Calculations on P substituting for O (next to 1 Ge, 1 Si and 1 Sn) in Sn2SiGeO8 (space group Immm) (1 in 16) with r²SCAN yield an a-axis length of 6.456 angstrom, a unit-cell parameter b of 6.227 angstrom, a c lattice constant of 6.793 angstrom, an average bond length at the dopant site (3 nearest neighbors) of 2.304 angstrom and a relative change in mean atomic volume of 10.17 %.
With PBE, we obtain for W2MoSi6 (space group C222, #21) an a-axis length of 4.612 angstrom, a unit-cell parameter b of 7.996 angstrom and a c lattice constant of 6.633 angstrom.
Calculations on an oxygen substitutional on nitrogen in rock-salt aluminum nitride (sublattice concentration 1/27) with PBE yield an a-axis length of 4.093 angstrom, an average bond length at the dopant site (6 nearest neighbors) of 2.112 angstrom and a relative change in mean atomic volume of 1.232 %.
With PBE, we obtain for a thin film exposing the (10-11) face of antimony (Sb) (≈11-Å-thick layer) an a-axis length of 4.380 angstrom, a unit-cell parameter b of 8.092 angstrom, an avg. NN distance rNN of 2.968 angstrom and a height difference Δz between the highest and lowest atoms of 8.948 angstrom.
With rev-vdW-DF2, we obtain for an iodine substitutional on tellurium (next to 3 W) in NbWTe4 (space group P-6m2, #187) (with 25% iodine) an a-axis length of 3.615 angstrom, a c lattice constant of 13.72 angstrom, an average bond length at the dopant site (3 nearest neighbors) of 2.822 angstrom and a relative change in mean atomic volume of -0.439 %.
With PBE+D3(BJ), we obtain for RhAsI (space group P3m1, #156) an a-axis length of 3.777 angstrom, a c lattice constant of 5.324 angstrom, a mass density of 7.694 g/cc, an avg. NN distance rNN of 2.547 angstrom and a mean interlayer d-spacing of 5.324 angstrom.
Calculations on ordered Mg0.25Cd0.5Hg0.25Se (space group Cm, #8) with PBEsol yield an a-axis length of 14.23 angstrom, a unit-cell parameter b of 4.304 angstrom, a c lattice constant of 7.396 angstrom, a mass density of 5.701 g/cc, an avg. NN distance rNN of 2.606 angstrom and a β (conventional cell) of 100.2 degrees.
With PBEsol, we obtain for half-Heusler copper manganese antimonide (remark: not the ground state) an a-axis length of 5.973 angstrom. Measurements on MnCuSb (F-43m) find a = 6.095 Å (C1_b half-Heusler, 298 K).
Calculations on α-vanadium(V) oxide (space group Pmmn, #59) with PBE+D3(BJ) yield an a-axis length of 3.545 angstrom, a unit-cell parameter b of 11.60 angstrom and a c lattice constant of 4.404 angstrom. As measured, it has a = 11.51, c = 4.37 Å (single crystal, on the paper's own axes).
With r²SCAN, we obtain for CsNiCl3-type cesium cadmium bromide an a-axis length of 7.754 angstrom, a c lattice constant of 6.764 angstrom, a mass density of 4.573 g/cc, an avg. NN distance rNN of 3.009 angstrom and a shortest interatomic distance of 2.792 angstrom. Measurements on CsCdBr3 (P63/mmc) find a = 7.681, c = 6.726 Å (hexagonal) and a density of 4.77 g/cm³ (hexagonal).
Calculations on FeCoAs2 (space group Pmn21) with PBEsol yield an a-axis length of 3.408 angstrom, a unit-cell parameter b of 5.207 angstrom, a c lattice constant of 5.814 angstrom, a mass density of 8.516 g/cc, an avg. NN distance rNN of 2.293 angstrom and a shortest interatomic distance of 2.289 angstrom.
Calculations on Ge substituting for Al (next to 8 Al and 4 Cu) in Cu2Al3 (space group I4/mmm) (1 in 15) with r²SCAN yield an a-axis length of 2.741 angstrom, a c lattice constant of 18.40 angstrom, an average bond length at the dopant site (12 nearest neighbors) of 2.788 angstrom and a relative change in mean atomic volume of 0.491 %.
Calculations on manganese diboride (MnB2) (space group P6/mmm, #191) with PBE (remark: not the ground state) yield an a-axis length of 2.984 angstrom and a c lattice constant of 2.933 angstrom. In the lab, it shows a = 3.005, c = 3.038 Å (diffraction).
With PBE+D3(BJ), we obtain for ordered In0.5Ga0.5S0.25Se0.75 (space group P3m1, #156) an a-axis length of 3.853 angstrom and a c lattice constant of 16.24 angstrom.
With PBE+D3(BJ), we obtain for MoReS3Se (space group Pm) an a-axis length of 5.479 angstrom, a unit-cell parameter b of 3.143 angstrom, a c lattice constant of 12.26 angstrom, a mass density of 7.192 g/cc, an avg. NN distance rNN of 2.406 angstrom and a β (conventional cell) of 90.52 degrees.
Calculations on Ba substituting for La (site 4 of 5) in La5YO9 (space group P3m1) (1 in 15) with PBE yield an a-axis length of 3.920 angstrom, a c lattice constant of 18.52 angstrom, an average bond length at the dopant site (4 nearest neighbors) of 2.582 angstrom and a relative change in mean atomic volume of 1.352 %.
Calculations on ordered InSe0.5S0.5 (space group Pm, #6) with r2SCAN+D3(BJ) yield an a-axis length of 6.826 angstrom, a unit-cell parameter b of 3.949 angstrom, a c lattice constant of 8.634 angstrom, a mass density of 5.052 g/cc, an avg. NN distance rNN of 2.554 angstrom and a β (conventional cell) of 105.8 degrees.
Calculations on a zinc substitutional on copper in L12 Au3Cu (sublattice concentration 1/8) with r²SCAN yield an a-axis length of 4.020 angstrom, an average bond length at the dopant site (12 nearest neighbors) of 2.852 angstrom and a relative change in mean atomic volume of 0.406 %.
Calculations on a substitutional nickel atom in α-iron (sublattice concentration 1/32) with PBEsol yield an a-axis length of 2.790 angstrom, an average bond length at the dopant site (8 nearest neighbors) of 2.428 angstrom and a relative change in mean atomic volume of 0.334 %.
With PBEsol, we obtain for ordered GaAs0.5Sb0.5 (space group R3m, #160) an a-axis length of 4.171 angstrom and a c lattice constant of 40.84 angstrom.
With PBE, we obtain for a tin substitutional on phosphorus (next to 3 Ga and 1 In) in InGa2P3 (space group Cm, #8) (biaxial ε∥ = -3.6% in (11-20) ({110} in cubic indices), 1/12 substitution) an a-axis length of 6.677 angstrom, a unit-cell parameter b of 4.189 angstrom, a c lattice constant of 9.479 angstrom, an average bond length at the dopant site (4 nearest neighbors) of 2.606 angstrom and a relative change in mean atomic volume of 2.241 %.
Calculations on SnPtS4 (space group C2/m, #12) with r2SCAN+D3(BJ) yield an a-axis length of 12.86 angstrom, a unit-cell parameter b of 3.599 angstrom, a c lattice constant of 6.226 angstrom, a mass density of 5.795 g/cc, an avg. NN distance rNN of 2.422 angstrom and a β (conventional cell) of 118.4 degrees.
Calculations on molybdenum mononitride (MoN) (space group Amm2, #38) (with -3% equibiaxial strain applied parallel to (10-10)) with PBEsol yield an a-axis length of 2.741 angstrom, a unit-cell parameter b of 2.759 angstrom and a c lattice constant of 5.034 angstrom.
With PBEsol, we obtain for YScN2 (space group C2/m) an a-axis length of 10.94 angstrom, a unit-cell parameter b of 3.303 angstrom, a c lattice constant of 5.738 angstrom, a mass density of 5.266 g/cc, an avg. NN distance rNN of 2.283 angstrom and a β (conventional cell) of 100.1 degrees.
With PBEsol, we obtain for lead metastannate (PbSnO3) (space group R3c, #161) an a-axis length of 5.775 angstrom, a c lattice constant of 14.09 angstrom, a mass density of 9.157 g/cc, an avg. NN distance rNN of 2.148 angstrom and an average distance between Sn and its 6 nearest neighbours of 2.071 angstrom. Experimentally, PbSnO3 (phase not stated) has a density of 8.1 g/cm³.
Calculations on Au substituting for Cu (next to 2 Al, 6 Cu and 4 Ni) in NiCu2Al (space group P2/m) (under +3.6% of biaxial strain in the (010) plane (on the ordered crystal's own axes), 25% Au) with PBEsol yield an a-axis length of 4.321 angstrom, a unit-cell parameter b of 2.716 angstrom, a c lattice constant of 4.450 angstrom, an average bond length at the dopant site (12 nearest neighbors) of 2.620 angstrom and a relative change in mean atomic volume of 4.150 %.
With LDA, we obtain for LiCd (space group Fd-3m, #227) an a-axis length of 6.476 angstrom. Experimentally, it has a = 6.701 Å (NaTl type (B32)).
With r2SCAN+D3(BJ), we obtain for Mo4S5Te3 (space group P3m1) an a-axis length of 3.296 angstrom and a c lattice constant of 26.10 angstrom.
With rVV10, we obtain for Sb substituting for Te (site 4 of 4) in WMo3Te8 (space group P-6m2) (12.5% Sb) an a-axis length of 3.577 angstrom, a c lattice constant of 28.42 angstrom, an average bond length at the dopant site (3 nearest neighbors) of 2.834 angstrom and a relative change in mean atomic volume of -1.308 %.
Calculations on a carbon substitutional on nitrogen (site 2 of 2) in Ga2NAs (space group P3m1, #156) (sublattice concentration 1/8) with PBEsol yield an a-axis length of 3.555 angstrom, a c lattice constant of 12.03 angstrom, an average bond length at the dopant site (4 nearest neighbors) of 2.042 angstrom and a relative change in mean atomic volume of -0.749 %.
With PBEsol, we obtain for an indium substitutional on lead in ordered PbS0.5Se0.5 (space group R-3m, #166) (sublattice concentration 1/14) an a-axis length of 4.236 angstrom, a c lattice constant of 20.61 angstrom, an average bond length at the dopant site (6 nearest neighbors) of 2.872 angstrom and a relative change in mean atomic volume of -1.240 %.
Calculations on a lead substitutional on tin in HfSnO4 (space group Pmn2_1, #31) (sublattice concentration 1/4) with PBE yield an a-axis length of 3.251 angstrom, a unit-cell parameter b of 9.769 angstrom, a c lattice constant of 4.876 angstrom, an average bond length at the dopant site (6 nearest neighbors) of 2.183 angstrom and a relative change in mean atomic volume of 1.908 %.